La3Bi6SbAs2 in C2/m (+1% biaxial strain in the (010) plane) was studied in r²SCAN+SOC, where its calculated energy gap equals 0.00 eV.
ZrS3 in P21/m (+1.5% uniaxial strain along [100]) was studied in LC-ωPBE, where its calculated energy gap equals 6.86 eV. In experiments on unstrained ZrS3 (monoclinic, P21/m), the optical gap is 2.17 eV (single crystal, optical transmission).
Within DFT-PBEsol, ZnCd3STe3 in P3m1 is found to have a calculated energy gap of 0.26 eV.
Within BEEF-vdW, BaAu2O4 in I41/a (+2.4% uniaxial strain along [001]) is found to have a calculated energy gap of 1.30 eV.
Within PBEsol+D3, Al4S4BrClI2 in P1 is found to have a calculated energy gap of 1.60 eV.
AgIrCaBaN in Imma (+0.5% biaxial strain in the (001) plane) was studied in DFT-HSE06, where its calculated energy gap equals 0.00 eV.
Within DFT-HSE06, m-NbLaO4 is found to have a calculated energy gap of 5.37 eV. In the lab, NbLaO4 (C2/c) shows a band gap of 4.35 eV (monoclinic fergusonite, powder, UV-vis diffuse reflectance).
Within DFT-PBEsol, TiNbSi in I4/mmm (on the lattice of HfTiSi) is found to have a calculated energy gap of 0.00 eV.